Calculated properties

With HSE06, we obtain for Tl<sub>2</sub>PdHgF<sub>6</sub> in C2/m a calculated smallest direct gap of 3.128 eV.

With HISS, we obtain for Pb<sub>3</sub>SnSe<sub>4</sub> in R-3m ((0001) in-plane biaxial strain of -2%) a calculated smallest direct gap of 0.435 eV, an energy relative to the unstrained cell of 6.179 meV/atom and a mean in-plane stress, positive in tension of -1.927 GPa.

With HSE06, we obtain for BiGaO<sub>3</sub> in Cm (at a pressure of 6 GPa) a calculated smallest direct gap of 3.915 eV.

With r²SCANh, we obtain for Sb2S2Se in R-3m a calculated smallest direct gap of 1.163 eV. As measured, Sb2S2Se (alloy, Pnma) has a band gap of 1.42 eV (film, optical transmission).

With DD-r²SCANH, we obtain for MgGa2SiN4 in I-42m (at 6 GPa) a calculated smallest direct gap of 5.387 eV.

With LDA, we obtain for potassium nitrite in Cm a calculated smallest direct gap of 2.366 eV.

With B3PW91, we obtain for alpha-beryllia (-2.25% strain along [0001], no Poisson relaxation) a calculated smallest direct gap of 10.01 eV. Measurements on unstrained BeO (P63mc) find a band gap of 10.6 eV.

With BLYP, we obtain for ordered Mg<sub>0.4</sub>Zn<sub>0.6</sub>O in I-4m2 a calculated smallest direct gap of 1.618 eV. Measurements on Mg0.4Zn0.6O (alloy, wurtzite, P63mc) find an optical gap of 4.35 eV (film, 298 K, direct-gap plot, excitonic edge, barrier layer, optical transmittance).

Calculations on Sc<sub>2</sub>ZnSnO<sub>6</sub> in R3 with evGW0@r²SCAN yield a calculated smallest direct gap of 5.396 eV.

Calculations on ordered CuIn<sub>0.5</sub>Ga<sub>0.5</sub>SeTe in C2 with B3PW91 yield a calculated smallest direct gap of 1.204 eV.

With HSE06, we obtain for barium diazide in Fddd a calculated smallest direct gap of 5.043 eV.

Calculations on HgGa<sub>4</sub>As<sub>4</sub>S in R3m with rVV10 (remark: doubtful: the gap is so narrow that the bands may be crossed or inverted) yield a calculated smallest direct gap of 0.085 eV.